Rb2TaSCl5 (space group I4mm, no. 107)
functional: WC
calculated electronic band gap: 2.29 eV

Sc3AgZn3Si2 (space group P-62m, no. 189)
functional: DFT (PBEsol)
B0: 108 GPa

Si7Ge9 (space group P3m1), +0.8% uniaxial strain along [0001]
functional: r2SCAN meta-GGA
volume: 21.6 A^3/atom

ordered PbS0.5Se0.5 (space group I4_1/amd, no. 141)
functional: BEEF-vdW
remark: without LO-TO splitting
highest phonon wavenumber at q = 0 (without LO–TO splitting): 167 cm-1

VGeP (space group P4/nmm)
functional: HSE06 hybrid DFT
volume: 13.9 A^3/atom

Ca2LaS3 (space group P-3m1, no. 164)
functional: RPA@r2SCAN
formation energy from the elements: -2.41 eV per atom

YPb2SbO6 (space group C2/m, no. 12), strained +1.5% in shear between [001] and [010]
functional: r2SCAN meta-GGA
calculated electronic band gap: 2.73 eV

Rb2PbO3 (space group Cmc2_1, no. 36)
functional: TPSSh
calculated min. direct gap: 2.484 eV

Hf3S3Se2Te (space group P3m1, no. 156), biaxially strained by +0.75% in the (0001) plane
functional: rVV10
electronic density of states near the Fermi level (within about 0.2 eV): 0.205 states/eV per atom
strain energy Es: 1.018 meV atom⁻¹
direction-averaged in-plane stress σip (positive for tension): 0.952 GPa

YRuPdSi2 (space group I-4m2, no. 119)
functional: DFT (PBEsol)
remark: without LO-TO splitting
highest phonon wavenumber at q = 0 (without LO–TO splitting): 452 cm-1

FeC4O4 (space group Ibam, no. 72)
functional: r2SCAN+rVV10
mass density: 2.254 g/cm^3
nearest-neighbor distance averaged over all atoms: 1.215 angstrom
cell length a: 6.656 angstrom
length of lattice vector b: 13.68 angstrom
lattice constant c: 5.433 angstrom
mean Fe–neighbor distance (4 nearest neighbors): 1.791 angstrom

GaAl2B2N5 (space group Imm2, no. 44), under an applied pressure of 8 GPa
functional: DFT (PBEsol)
lowest zone-centre optic mode frequency (negative when imaginary): 180.4 cm-1
direction-averaged lattice contribution to the thermal conductivity at room temperature: 74.03 W/mK
Tr(κL)/3 at room temperature with zero isotopic mass variance: 77.75 W/mK

RbSrCO3F (space group P-6m2, no. 187), biaxially strained by +1% in the (10-10) plane
functional: DFT (PBEsol)
static εr: 7.9

YRhAuAg (space group Pmmm)
functional: r2SCAN meta-GGA
cell length a: 3.995 angstrom
length of lattice vector b: 4.106 angstrom
lattice constant c: 4.425 angstrom
mass density: 11.36 g/cm^3
nearest-neighbor distance averaged over all atoms: 2.865 angstrom

MgScS2 (space group R-3m, no. 166)
functional: DFT-LDA
electronic density of states near the Fermi level (within about 0.2 eV): 0.440 states/eV per atom
⟨vF⟩: 4.325 10⁵ m/s

GaB2P3 (space group P3m1, no. 156), biaxially strained by +0.8% in the (0001) plane
functional: r2SCAN meta-GGA
(0001) out-of-plane strain: -0.225 %

Rb2Li2MgZnSe4 (space group C222)
functional: PBEsol+D3(BJ)
calculated electronic band gap: 2.39 eV

SnS (space group Cmc21)
functional: HSE06 hybrid DFT
calculated electronic band gap: 1.38 eV
experiment: SnS (Pnma): band gap = 1.06 eV (single crystal, XPS and inverse photoemission)

Li4OBr2 (space group I4/mmm, no. 139)
functional: HSE06+BSE
index of refraction n at a wavelength of 589 nm accounting for electron-hole attraction: 2.020

Cs2Sn2Cl5I (space group Amm2), +2% biaxial strain in the (001) plane, other dimensions held
functional: MACE-MPA-0 (machine-learned potential)
lowest zone-centre optic mode frequency (negative when imaginary): -108.0 cm-1

CoNiZnSi (space group F-43m, no. 216)
functional: HSE06 hybrid DFT
remark: doubtful
formation energy from the elements: -0.37 eV per atom

chalcopyrite CuAlS2 (space group I-42d, no. 122)
functional: vdW-DF3-opt1
calculated min. direct gap: 1.720 eV
experiment: band gap = 3.5 eV (chalcopyrite)

MnFePdGa (space group F-43m, no. 216)
functional: PBEsol+DMFT
largest long-lived d-shell local moment in the paramagnetic state: 3.476 μ_B
maximum equal-time d-shell moment: 3.651 μ_B

Sr2Pt2GaGe (space group P4mm)
functional: SevenNet-l3i5 (machine-learned potential)
remark: doubtful: it relaxed to a cell whose proportions differ from the given one's by over 8%; without LO-TO splitting
highest phonon wavenumber at q = 0 (without LO–TO splitting): 185 cm-1

ordered CaS0.5Se0.5 (space group R-3m, no. 166), biaxially strained by -0.75% in the (0001) plane
functional: DFT (PBEsol)
static εr: 11.7

GaGeP (space group P3m1)
functional: r2SCAN meta-GGA
remark: without LO-TO splitting
highest phonon wavenumber at q = 0 (without LO–TO splitting): 378 cm-1

VTa5Pt2 (space group P-4m2, no. 115)
functional: DFT (PBEsol)
volume: 16.4 A^3/atom

ordered Ga0.5Al0.5BP2 (space group Amm2, no. 38), biaxially strained by -1% in the (001) plane
functional: vdW-DF2
remark: without LO-TO splitting
highest phonon wavenumber at q = 0 (without LO–TO splitting): 639 cm-1

Hf3Cu2 (space group I4/mmm, no. 139), under an applied pressure of 4 GPa
functional: MACE-MPA-0 (machine-learned potential)
volume: 17.5 A^3/atom

cristobalite-type AlPO4 (space group I-4, no. 82), +1.5% [100] uniaxial strain
functional: DFT (PBEsol)
remark: without LO-TO splitting
highest phonon wavenumber at q = 0 (without LO–TO splitting): 1100 cm-1

KSrRhF6 (space group P312, no. 149)
functional: DFT (PBEsol)
volume: 16.4 A^3/atom

PbNb2O6 (space group C2/m, no. 12)
functional: AM05
volume: 14.9 A^3/atom
experiment: PbNb2O6 (R3m): volume = 13.62 Å³/atom (diffraction)